Calculated properties

- stishovite (SiO2) (space group P42/mnm), (001)-oriented surface, 6.7 Å film: DFT-PBE computed band-gap energy 2.33 eV; vs measured: bulk SiO2 (P42/mnm): optical gap 8.75 eV (single crystal, 290 K, optical absorption threshold)
- diamond (C), (110)-oriented surface, 6.3 Å film, hydrogen-capped: r2SCAN+rVV10 ionization energy 3.38 eV
- 6H-ZnS (space group P63mc), Al-for-Zn substitution (AlZn) (site 3 of 3), 1 in 18: DFT-PBE a 3.867 Å, unit cell dimension c 18.98 Å, average distance from the impurity site to the 4 nearest atoms 2.316 Å, per-atom volume change ΔV/V_0 1.577 %
- rhombohedral BiSb (bismuth antimonide) (space group R3m), (11-20)-oriented surface, 8.8 Å film: hybrid DFT (HSE06) ionization energy 4.50 eV
- HfZrTi2O8 (space group Pm): DFT-PBEsol static dielectric constant 15.7
- monoclinic RuNi7Si4 (ruthenium nickel silicide) (space group C2/m), (100)-oriented surface, 10.1 Å film: DFT-PBE E_vac − E_F 4.33 eV
- D022 VNi3 (space group I4/mmm), (100)-oriented surface, 3.5 Å film: DFT-PBE E_vac − E_F 4.82 eV
- defect chalcopyrite ZnGa2S4 (space group I-4), neutral Zn vacancy, 35-atom cell: DFT-PBEsol average displacement of first-nearest-neighbor atoms away from the defect site -0.118 Å, largest atomic shift in the host crystal 0.127 Å
- monoclinic ordered W0.5Mo0.5O3 (space group Pm): vdW-DF-C09 formation energy -2.18 eV atom⁻¹
- monoclinic In2Al8P5Sb4As (space group Cm): MACE-MPA-0 (machine-learned potential) aggregate compressional wave velocity V_P 5.295 km/s, speed of sound (shear waves, polycrystal) 2.784 km/s, θ_D from the mean sound velocity 316.3 K
- MoReSe4 (space group C2/m), sheet, 1 layer: PBE+D3(BJ) formation energy -0.29 eV atom⁻¹
- monoclinic MnNiCl2Br2 (space group C2/m), freestanding sheet, 2 layers: rVV10 ionization energy 5.92 eV
- Hf2Zr2AuCu (space group C2/m): PET-MAD-S 1.6 (machine-learned potential) formation energy -0.29 eV atom⁻¹
- hexagonal K6MnSe4 (potassium manganese selenide) (space group P63mc), neutral vacant Se site (VSe) (7-fold site), 44-atom cell: hybrid DFT (HSE06) (remark: doubtful: the step to a band edge, which was taken from another method's bands, may not hold here) computed ε(lowest unoccupied) − ε(highest occupied) 0.257 eV
- rhombohedral SnGeSeTe (space group R3m): DFT-PBE (remark: without LO-TO splitting) highest Γ-point phonon frequency 166 cm-1
- CaBe2Ge2-type LaNi2As2, (100)-oriented surface, 6.3 Å film: DFT-PBEsol E_vac − E_F 3.94 eV
- trigonal CdMnTe2 (cadmium manganese telluride) (space group P3m1): DFT (r2SCAN) (remark: not the ground state) hole effective mass (harmonic mean over directions) 0.271 m_e, maximum atom-resolved spin moment 4.412 Bohr magnetons
- ScGaO3 (space group R3c), (11-20) surface, 10.3 Å film: DFT-PBEsol average nearest-neighbour interatomic distance 1.905 Å, geometric slab thickness excluding atomic radii 9.436 Å, separation of the closest pair of atoms 1.791 Å
- orthorhombic ordered Mg0.5Zn0.5O (space group Pmmn), under -2% of biaxial strain in the (010) plane: DFT-PBEsol computed largest energy gap near the Fermi level 2.577 eV, computed ε(lowest unoccupied) − ε(highest occupied) 2.577 eV; vs measured: Mg0.5Zn0.5O (alloy): band gap 4.5 eV (film)
- tetragonal intermetallic TiTaRu2 (space group P4/mmm), (110)-oriented surface, 6.5 Å film: DFT-PBEsol (remark: doubtful) electronic density of states near the Fermi level (within about 0.2 eV) 0.769 states/eV per atom
- trigonal Nb8C7N (space group P-3m1): SevenNet-0 (machine-learned potential) speed of sound (shear waves, polycrystal) 3.439 km/s, θ_D from the mean sound velocity 512.7 K
- 2H-GaP, (10-10)-oriented surface, 13.2 Å film: DFT (LDA) computed minimum direct energy gap 1.354 eV; vs measured: GaP (P63mc): band gap 2.19 eV (nanostructure, film, 10 K, photoluminescence excitation)
- rhombohedral InGa2Al2Sb5 (indium gallium aluminum antimonide) (space group R3m), (11-20)-oriented surface, 4.4 Å film: r2SCAN0+D4 computed band-gap energy 2.55 eV
- theta-Al2O3, (100)-oriented surface, 5.8 Å film: PBEsol+D3(BJ) computed minimum direct energy gap 4.205 eV; vs measured: bulk Al2O3 (sapphire, R-3c): band gap 9.25 eV